First-principles data

Compound, Space group, Case, experiment, Functional, Remark, Volume [Å³ per atom]
PtNiSi2, Pm, -, -, PET-OMAD-S (machine-learned potential), -, 13
defect pyrochlore CsW2O6, -, -1% biaxial strain in the (001) plane, -, PET-OMat-S (machine-learned potential), -, 16
Ge2Sn3SiN8, Pm, -1.5% biaxial strain in the (100) plane, -, r2SCAN, -, 14
KLaZr2O6, I-42m, at 4.5 GPa, -, MACE-MPA-0 (machine-learned potential), -, 14
LiIn3Ga3Bi, P4mm, -, -, WC, -, 23
rock-salt AgBr, -, -, volume = 24.04 Å³/atom (diffraction), GFN1-xTB (tight binding), -, 25
SbAgSn2Al2, P-6m2, -, -, PBEsol, -, 22
LaTaN2O, Fmmm, -, -, PBEsol, -, 13
tetragonal chalcocite (Cu2S), -, -1% uniaxial strain along [110], unstrained Cu2S (P43212): volume = 15.02 Å³/atom (diffraction), PET-OMat-S (machine-learned potential), -, 15
BeO, F-43m, -, BeO (P63mc): volume = 6.90 Å³/atom (diffraction), PBE, -, 7
PtMnSb, I-4m2, -, PtMnSb (F-43m): volume = 19.81 Å³/atom (diffraction), PBE, not the ground state, 20
SnO2, P4_2/nmc, -, SnO2 (P42/mnm): volume = 11.92 Å³/atom (diffraction), PBEsol+U, -, 11
Mg6SeTe5, Cmmm, +2.4% biaxial strain in the (001) plane, -, MACE-MPA-0 (machine-learned potential), -, 27
HfZr3O8, C2/c, -, -, MACE-MPA-0 (machine-learned potential), -, 12
ZrTaNbN3, C2/c, +1% uniaxial strain along [001], -, CHGNet 0.3.0 (machine-learned potential), -, 11
WRh, P-6m2, -, -, vdW-DF-C09, -, 15
Th2In, I4/mcm, -, -, PBEsol, -, 29
ferruccite (NaBF4), -, -, volume = 12.11 Å³/atom (diffraction), PBEsol, -, 12
MoFeIr2B2, Pmn21, -1% biaxial strain in the (010) plane, -, PBEsol, -, 11
BaMnO3, P6_3mc, +1.5% biaxial strain in the (0001) plane, unstrained BaMnO3 (P63/mmc): volume = 13.03 Å³/atom (diffraction), MACE-MPA-0 (machine-learned potential), -, 15
NaBiZr2O6, P4/mmm, -, -, PBE, -, 14
InBP2, P-3m1, -, -, r2SCAN, -, 17
Al5P3AsSb, R3m, -, -, r2SCAN, -, 23
VNiSi, F-43m, -, -, PBEsol, -, 13